orthorhombic As1 Nb1 P1 Ta1 in Imm2, orthorhombic, +1.6% strain applied along the [010] axis by DFT (PBEsol) → near-Fermi-level density of states (DOS, window half-width ≈ 0.2 eV) 0.148 states/eV per atom, strain energy 2.661 meV per atom, tension-positive uniaxial stress 3.353 GPa
Nb2C in P-3m1 by PW91 → near-Fermi-level density of states (DOS, window half-width ≈ 0.2 eV) 0.465 states/eV per atom, avg. Fermi velocity vF 2.957 10⁵ m/s
monoclinic Au2 Co1 Ni1 Sn4 in C2/m, monoclinic, biaxially strained by -4.5% in the (001) plane, cell otherwise fixed by DFT (PBEsol) → near-Fermi-level density of states (DOS, window half-width ≈ 0.2 eV) 0.424 states/eV per atom, strain energy 73.86 meV per atom, mean biaxial stress (tension positive) -15.57 GPa
BC8 tin by AM05 → near-Fermi-level density of states (DOS, window half-width ≈ 0.2 eV) 0.295 states/eV per atom
hexagonal close-packed thallium by DFT (PBEsol) → near-Fermi-level density of states (DOS, window half-width ≈ 0.2 eV) 0.420 states/eV per atom
La2Hg in P63/mmc by DFT-LDA → near-Fermi-level density of states (DOS, window half-width ≈ 0.2 eV) 1.324 states/eV per atom
tetragonal iridium oxide in P42/mnm, tetragonal, -1% strain applied along the [110] axis by rev-vdW-DF2 → near-Fermi-level density of states (DOS, window half-width ≈ 0.2 eV) 0.484 states/eV per atom
KHg2 in Imma, +2.4% uniaxial strain along [100] by DFT (PBE) → near-Fermi-level density of states (DOS, window half-width ≈ 0.2 eV) 0.523 states/eV per atom, strain energy 0.710 meV per atom, tension-positive uniaxial stress 0.265 GPa
ZrTiN2 in P-6m2, +1.5% biaxial strain in the (0001) plane, other dimensions held by DFT-LDA → near-Fermi-level density of states (DOS, window half-width ≈ 0.2 eV) 0.258 states/eV per atom, strain energy 9.930 meV per atom, mean biaxial stress (tension positive) 10.12 GPa
hexagonal Li7 Mg1 in P-6m2, hexagonal, +1.6% equibiaxial strain in (0001) by r2SCAN meta-GGA → near-Fermi-level density of states (DOS, window half-width ≈ 0.2 eV) 0.462 states/eV per atom
PtTl4 in Im-3m, at 4 GPa by DFT (PBEsol) → near-Fermi-level density of states (DOS, window half-width ≈ 0.2 eV) 0.545 states/eV per atom
hexagonal Co1 Ge1 Ti1 in P-62m, hexagonal, +0.75% equibiaxial strain in (0001) by DFT (PBEsol) → near-Fermi-level density of states (DOS, window half-width ≈ 0.2 eV) 0.936 states/eV per atom, maximum local spin moment 0.000 μ_B
gamma-Nb4N3 in I4/mmm by DFT (PBE) → near-Fermi-level density of states (DOS, window half-width ≈ 0.2 eV) 0.404 states/eV per atom
Cu in Fm-3m, +1.6% biaxial strain in the (001) plane, other dimensions held by r2SCAN meta-GGA → near-Fermi-level density of states (DOS, window half-width ≈ 0.2 eV) 0.296 states/eV per atom, avg. Fermi velocity vF 11.31 10⁵ m/s
Ta4OsFe2Ir in R-3m, -3.6% uniaxial strain along [0001] by PW91 → near-Fermi-level density of states (DOS, window half-width ≈ 0.2 eV) 0.797 states/eV per atom, spin polarization P close to the Fermi level 25.60 %, maximum local spin moment 1.813 μ_B
hexagonal Hf1 Lu1 in P-6m2, hexagonal, with the lattice vectors of HfZr by DFT (PBEsol) → near-Fermi-level density of states (DOS, window half-width ≈ 0.2 eV) 1.187 states/eV per atom, avg. Fermi velocity vF 3.004 10⁵ m/s
orthorhombic Nb2 O6 Sr1 Ta1 in Amm2, orthorhombic, -3% equibiaxial strain in (100) by DFT (PBEsol) → near-Fermi-level density of states (DOS, window half-width ≈ 0.2 eV) 0.411 states/eV per atom
orthorhombic Bi2 Cl2 Ge1 Si1 in Pmm2, orthorhombic by DFT-LDA (remark: doubtful) → near-Fermi-level density of states (DOS, window half-width ≈ 0.2 eV) 0.331 states/eV per atom
orthorhombic Cr2 Mo5 in Fmmm, orthorhombic, +1% equibiaxial strain in (001) by DFT (PBEsol) → near-Fermi-level density of states (DOS, window half-width ≈ 0.2 eV) 0.752 states/eV per atom, strain energy 3.553 meV per atom, mean biaxial stress (tension positive) 4.078 GPa
LuNi2 Laves phase in Fd-3m, cubic, +1.6% strain applied along the [001] axis by r2SCAN meta-GGA → near-Fermi-level density of states (DOS, window half-width ≈ 0.2 eV) 0.620 states/eV per atom
bismuth-IV, +0.8% equibiaxial strain in (001) by DFT (PBE) → near-Fermi-level density of states (DOS, window half-width ≈ 0.2 eV) 0.525 states/eV per atom
tetragonal platinum dialuminide in P4/mmm, tetragonal by DFT (PBEsol) → near-Fermi-level density of states (DOS, window half-width ≈ 0.2 eV) 0.417 states/eV per atom, avg. Fermi velocity vF 7.993 10⁵ m/s
orthorhombic Al2 Sc1 Ta1 in Pmn21, orthorhombic, +2% equibiaxial strain in (001) by LAK → near-Fermi-level density of states (DOS, window half-width ≈ 0.2 eV) 0.519 states/eV per atom
cubic Laves phase ZrV2 by AM05 → near-Fermi-level density of states (DOS, window half-width ≈ 0.2 eV) 1.940 states/eV per atom
tetragonal yttrium nickel borocarbide in I4/mmm, tetragonal, +1% equibiaxial strain in (001) by DFT (PBE) → near-Fermi-level density of states (DOS, window half-width ≈ 0.2 eV) 0.470 states/eV per atom, strain energy 1.619 meV per atom, mean biaxial stress (tension positive) 2.532 GPa
karelianite (vanadium sesquioxide), -1% strain applied along the [1-100] axis by DFT (PBE) → near-Fermi-level density of states (DOS, window half-width ≈ 0.2 eV) 0.928 states/eV per atom, maximum local spin moment 1.061 μ_B, strain energy 0.585 meV per atom, tension-positive uniaxial stress -1.820 GPa [experiment: unstrained V2O3 (R-3c): ordered moment 1.2 μB (for V)]
tetragonal Co2 Ge2 Y1 in I4/mmm, tetragonal by RPBE → near-Fermi-level density of states (DOS, window half-width ≈ 0.2 eV) 0.676 states/eV per atom
trigonal Ta1 Ti2 W3 in P3m1, trigonal, -0.8% equibiaxial strain in (0001) by rVV10 → near-Fermi-level density of states (DOS, window half-width ≈ 0.2 eV) 1.099 states/eV per atom, strain energy 2.291 meV per atom, mean biaxial stress (tension positive) -2.745 GPa
orthorhombic Cu1 Pt1 in Cmmm, orthorhombic, with the lattice vectors of NiCu by DFT (PBE) → near-Fermi-level density of states (DOS, window half-width ≈ 0.2 eV) 0.334 states/eV per atom, avg. Fermi velocity vF 9.010 10⁵ m/s
L10 PdFe by r2SCAN meta-GGA → near-Fermi-level density of states (DOS, window half-width ≈ 0.2 eV) 0.573 states/eV per atom, avg. Fermi velocity vF 5.667 10⁵ m/s, spin polarization P close to the Fermi level -54.98 %, maximum local spin moment 3.144 μ_B [experiment: ordered moment 3.01 μB (for Fe, extrapolated from room temperature to 0 K, by neutron diffraction)]
cubic C3 Ge5 in P-43m, cubic, with the lattice vectors of Si5C3 by DFT (PBEsol) → near-Fermi-level density of states (DOS, window half-width ≈ 0.2 eV) 0.066 states/eV per atom, polycrystalline shear modulus in the Voigt-Reuss-Hill approximation 99.12 GPa, Hill-averaged Young's modulus 262.3 GPa, elastic stiffness coefficient c11 341.8 GPa, elastic stiffness coefficient c12 199.3 GPa, elastic stiffness coefficient c44 123.7 GPa
trigonal N3 Ru1 Ti1 Zr1 in P3m1, trigonal by DFT (PBEsol) → near-Fermi-level density of states (DOS, window half-width ≈ 0.2 eV) 0.387 states/eV per atom